Simulation summary

## Bi2O2Se (space group I4/mmm)
r2SCAN results
remark: doubtful
orientationally averaged effective hole mass (harmonic average): 0.595 m_e
experiment: hole mass 0.3 m_e (single crystal, transverse, ARPES)

## La3Al15Si5O37 (space group Cc)
HSE06 results
calculated minimum vertical band gap: 6.100 eV

## Mn2NiGaN (space group P4/mmm)
PBEsol results
bulk modulus B: 220 GPa

## Mg2SnSiN4 (space group I-42m)
r2SCAN results
calculated energy gap: 1.84 eV

## TaTi3Co12 (space group Immm), at 3 gigapascals
PBEsol results
total magnetic moment per atom: 0.66 μB/atom

## BaSrAg2Sb2 (space group P-3m1)
r2SCAN results
mean atomic volume: 30.2 A^3/atom

## VPt4Si5 (space group P3m1)
r²SCAN+SOC results
E_form: -0.50 eV per atom

## S (space group P3221)
PBEsol+SOC results
mean atomic volume: 24.8 A^3/atom
experiment: S (Fddd): volume 25.76 Å³/atom (298 K, diffraction)

## LaCuOS (space group P4/nmm)
LDA results
orientationally averaged effective hole mass (harmonic average): 0.740 m_e

## Ru2NiAl2 (space group I4mm), +1.2% strain applied along the [001] axis
r2SCAN results
lattice parameter a: 2.942 angstrom
cell length c: 14.82 angstrom
ρ_calc: 8.149 g/cm³
average nearest-neighbor distance ⟨d_NN⟩: 2.536 angstrom
shortest Ni nearest-neighbour distance: 2.497 angstrom
maximum first-shell bond length around nickel: 3.062 angstrom

## Li2CdSiS2Te2 (space group C2)
PBEsol results
orientationally averaged effective hole mass (harmonic average): 1.157 m_e
isotropic shear modulus μ (Hill approximation): 14.38 GPa
Young's modulus (Voigt–Reuss–Hill average): 38.19 GPa
ν_VRH: 0.328
longitudinal acoustic velocity (polycrystalline average): 3.732 km s⁻¹

## Hg2GeSe4 (space group I-42m)
HSE06 results
strong-absorption edge at α = 10 × 10⁴ cm⁻¹: 2.610 eV
power reflection coefficient at 589 nm: 24.89 %
refractive index n (λ = 589 nm): 2.971
optical constant k at λ = 589 nm: 0.229
refractive index n (λ = 193 nm): 2.156
optical constant k at λ = 193 nm: 1.606

## C18H12N6NiS4 (space group P-1), at 3 gigapascals
rVV10 results
remark: doubtful: the cell isn't fully relaxed; without LO-TO splitting
highest Γ-point phonon frequency: 3271 cm^-1

## InAlO3 (space group Pm-3m)
PBEsol results
mean atomic volume: 9.9 A^3/atom

## C6H5I2N (space group P212121), (010) biaxial strain, ε = +2%
PBEsol+D3 results
electron effective mass: 1.78 m_e

## Ni3CuIn2 (space group P3m1), in the Au3CuIn2 lattice
PBEsol results
average nearest-neighbor distance ⟨d_NN⟩: 2.507 angstrom

## TiNi2Au (space group P4/mmm)
SevenNet-0 (machine-learned potential) results
E_form: -0.37 eV per atom

## Zn2MgWO6 (space group P21/c)
PBEsol results
E_form: -2.01 eV per atom

## Sr4CoAg3 (space group R-3m)
PBEsol results
remark: not the ground state
polycrystalline transverse sound velocity: 1.716 km s⁻¹
Debye temperature derived from elastic moduli: 190.3 K

## Ga8P4As3Sb (space group P3m1)
HSE06 results
calculated minimum vertical band gap: 0.438 eV
median of the energy distribution of optical transitions: 4.769 eV

## SrPtNi4 (space group P-6m2)
LDA results
average DOS within approximately ±0.2 eV of the Fermi level: 1.462 states/eV per atom
degree of spin polarisation around E_F: -15.25 %
largest local spin magnetic moment μ_spin: 0.209 μ_B

## Zn2CuGaSe4 (space group Amm2)
Hartree-Fock results
remark: doubtful: it includes the strain energy of another functional's geometry
energy relative to the I-42m ordering: 68.39 meV atom⁻¹

## C16H28N2O2Hg (space group C2)
HSE06+D3 results
ρ_calc: 1.846 g/cm³
average nearest-neighbor distance ⟨d_NN⟩: 1.143 angstrom
lattice parameter a: 22.25 angstrom
lattice constant b: 4.551 angstrom
cell length c: 19.78 angstrom
conventional unit-cell parameter β: 120.2 °

## In2Al3N3P2 (space group R3m)
SevenNet-0 (machine-learned potential) results
remark: doubtful: it relaxed to a cell whose proportions differ from the given one's by over 8%
lowest ω_opt(Γ) (< 0 if imaginary): 32.56 cm^-1

## Co3Sn4 (space group R-3m)
PBEsol results
bulk modulus B: 124 GPa

## PdB (space group I41/amd)
RPA@r²SCAN results
E_form: 0.04 eV per atom

## RhAu3Cu4 (space group I4/mmm)
MACE-MPA-0 (machine-learned potential) results
remark: without LO-TO splitting
highest Γ-point phonon frequency: 200 cm^-1

## Pd4ZnAg2 (space group Immm)
r2SCAN results
mean atomic volume: 15.3 A^3/atom

## ZnSiO3 (space group Ibam), under uniaxial strain of +2% in the [001] direction, other dimensions fixed
r²SCAN+D3(BJ) results
static dielectric constant: 5.4

## Ta9Cu (space group Cmmm), at 1.5 gigapascals
PBEsol results
mean atomic volume: 17.0 A^3/atom

## Pd5Pt (space group P-62m), in the Pd5Ni lattice
r2SCAN results
average DOS within approximately ±0.2 eV of the Fermi level: 2.049 states/eV per atom
isotropic shear modulus μ (Hill approximation): 42.82 GPa
Young's modulus (Voigt–Reuss–Hill average): 121.3 GPa
second-order elastic constant C11: 311.7 GPa
second-order elastic constant C12: 242.4 GPa
second-order elastic constant C13: 182.6 GPa

## BaAlAsPO8 (space group P3m1)
HSE06 results
mean atomic volume: 14.3 A^3/atom